Computed values

We ran LDA on germanium(IV) selenide (GeSe₂) (space group Fdd2, no. 43) and found that its atomic volume is 27.2 A^3/atom.
We ran PBEsol0 on hexagonal zinc thioindate (space group P6₃mc, no. 186) and found that its computed largest E_g near the Fermi energy is 1.705 eV and its computed energy gap between occupied and unoccupied states is 1.705 eV. Experimentally, it has a band gap of 2.29 eV (hexagonal layered, powder, UV-Vis diffuse reflectance).
When the (10-10) surface of w-boron nitride (space group P6₃mc, no. 186) (slab thickness = 11.0 Å) is calculated with GGA-PBE, the ionization potential (IP) is 6.53 eV.
When HfNi2GaAs (space group I4mm) is calculated with GGA-PBEsol (remark: doubtful: it includes the strain energy of another functional's geometry), the E_form is -0.52 eV/atom.
We ran LDA on a sheet of Hf2ZrSSe5 (space group Cm) (1 layer) (remark: doubtful: it includes the strain energy of another functional's geometry) and found that its E_form is -1.37 eV/atom.
We ran r²SCAN on the (100) surface of tetratantalum hafnium pentacarbide (HfTa₄C₅) (space group C2/m, no. 12) (slab thickness = 18.2 Å) and found that its E_vac − E_F is 4.46 eV.
When S at the C position (site 3 of 3) in GeSi₈C₃ (space group P3m1, no. 156) (1 in every 9 substituted) is calculated with GFN1-xTB (tight binding), the near-Fermi-level density of states (DOS, window half-width ≈ 0.4 eV) is 0.170 states/eV per atom.
We ran r²SCAN on P substituting for As in cubic BAs (space group F-43m) (1 in 27) and found that its substitution energy is -0.67 eV.
When vanadium at the W position in WMoS₂Se₂ (space group P-6m2, no. 187) (1 in every 4 substituted) is calculated with PBE+D3(BJ) (remark: doubtful), the total spin moment per cell is 0.122 μB and the maximum site-projected spin moment is 0.060 μB.
We ran GGA-PBEsol on a neutral Se vacancy (site 3 of 3) in MgZn₅S₃Se₃ (space group P3m1, no. 156) (relative to the pure elements, supercell of 36 atoms) and found that its formation energy E_f is 3.47 eV.
We ran PET-OMat-S (machine-learned potential) on Al₅InGa₂P₂As₆ (space group Pm, no. 6) and found that its Voigt–Reuss–Hill shear modulus is 39.04 GPa, its Young's modulus E in the Hill approximation is 97.72 GPa, its maximum zone-centre phonon frequency ω_max of the modelled cell is 415.7 cm^-1, its In₃GaPAs₃–Al₃GaPAs₃ mixing energy (Pm endmembers as reference) is 3.646 meV atom⁻¹, its Poisson's ratio ν_H in the Hill approximation is 0.251 and its Vickers hardness (empirical model) is 5.895 GPa.
When the (111) surface of YTh₃ (space group Pm-3m, no. 221) (slab thickness = 8.6 Å) is calculated with r2SCAN+D3(BJ), the near-Fermi-level density of states (DOS, window half-width ≈ 0.2 eV) is 1.421 states/eV per atom.
When Hg₄TeSO₈ (space group P2, no. 3) is calculated with GGA-PBEsol (remark: doubtful: it includes the strain energy of another functional's geometry), the E_form is -0.75 eV/atom.
We ran PET-OMat-S (machine-learned potential) on MnNbO4 (space group I-4m2) (remark: doubtful: it relaxed to a cell whose proportions differ from the given one's by over 8%; without LO-TO splitting) and found that its highest Γ-point phonon frequency is 587 cm^-1.
When PtSeTe (space group P3m1, no. 156) is calculated with GGA-PBE (remark: doubtful), the near-Fermi-level density of states (DOS, window half-width ≈ 0.4 eV) is 0.325 states/eV per atom.
We ran r²SCAN on the (001) surface of rock-salt columbium carbide (space group Fm-3m, no. 225) (slab thickness = 4.4 Å) (remark: doubtful) and found that its E_vac − E_F is 3.24 eV. Measurements on NbC (Fm-3m) find a work function of 4.02 eV (298 K).
When magnesium germanium nitride (MgGeN₂) (space group P3m1, no. 156) is calculated with r2SCAN+D3(BJ), the E_form is -0.56 eV/atom.
When a two-dimensional (2D) nanosheet of dibismuth tritelluride (Bi₂Te₃) is calculated with WC, the electron affinity is 4.63 eV.
We ran GGA-PBE on the (010) surface of Ag2ZnSnO4 (space group C2/m) (4.8 Å film) and found that its E_vac − E_F is 5.15 eV.
We ran SCAN on Zr₂TiSi₃O₁₂ (space group P2, no. 3) (remark: doubtful: it includes the strain energy of another functional's geometry) and found that its E_form is -3.25 eV/atom.
When B2 MgAg (space group Pm-3m) is calculated with GGA-PBE, the unit cell dimension a is 3.333 Å, the mass density is 5.929 g/cm3, the average nearest-neighbor distance is 2.886 Å and the avg. distance from Mg to its 8 NNs is 2.886 Å. In experiments on it, a = 3.23 Å (diffraction) and the density is 6.089 g/cm³ (beta', single crystal, 150 K).
We ran GGA-PBE on a neutral Cl vacancy in matlockite-type BaFCl (supercell of 24 atoms) and found that its total spin moment per cell is 1 μB and its maximum site-projected spin moment is 0.156 μB.
When Rb₂Tl₂BrCl₅ (space group I4mm, no. 107) is calculated with PBEsol+D3(BJ), the electron effective mass is 0.23 m_e.
We ran GGA-PBE on the (0001) surface of 4H hexagonal metallic silver (slab thickness = 16.9 Å) and found that its near-Fermi-level density of states (DOS, window half-width ≈ 0.2 eV) is 0.296 states/eV per atom.
When the (001) surface of KSbS₂ (space group C2/c, no. 15) (slab thickness = 5.8 Å) is calculated with LAK, the computed band gap E_g is 1.79 eV. When bulk KSbS2 (C2/c) is measured, the band gap is 1.67 eV (polycrystal, 300 K, database entry flagged as not calculated).
We ran WC on the (100) surface of ZrCuInBi (space group P4/nmm, no. 129) (slab thickness = 4.2 Å) (remark: doubtful: it includes the strain energy of another functional's geometry) and found that its surface energy is 0.79 J m-2.
When a neutral N vacancy (next to 4 Ga and 2 Ti) in TiGa₃N₄ (space group Pm-3m, no. 221) (relative to the pure elements, supercell of 32 atoms) is calculated with SevenNet-l3i5 (machine-learned potential), the formation energy E_f is 1.81 eV.
When a two-dimensional (2D) nanosheet of tin(II) oxide (SnO) (space group Pmn2₁, no. 31) (1L nanosheet) is calculated with PBE0@PBE, the electron affinity is 2.34 eV. Measurements on SnO (P4/nmm) find an electron affinity of 3.8 eV (printed film about 4 nm thick, UPS).
We ran PET-OMat-S (machine-learned potential) on the (010) surface of MnCoSi (space group Pnma) (3.5 Å film) and found that its surface energy is 2.23 J m-2.
When a neutral Cd-on-Ga antisite (site 1 of 4) in CdGa₄As₄Se (space group Cm, no. 8) (supercell of 30 atoms) is calculated with GGA-PBE, the average outward breathing displacement of the defect's nearest neighbours is 0.128 Å and the maximum host-atom displacement Δr_max is 0.137 Å.
We ran r²SCAN on neutral interstitial H in indium metal (In) (space group R-3m, no. 166) (supercell of 27 atoms) and found that its near-Fermi-level density of states (DOS, window half-width ≈ 0.4 eV) is 0.429 states/eV per atom.
When fluorite calcium difluoride is calculated with GGA-PBE, the static ε_r is 8.4. Measurements on CaF2 (Fm-3m) find a static permittivity of 6.8 (at 300 K, by the method of substitution, on single crystals).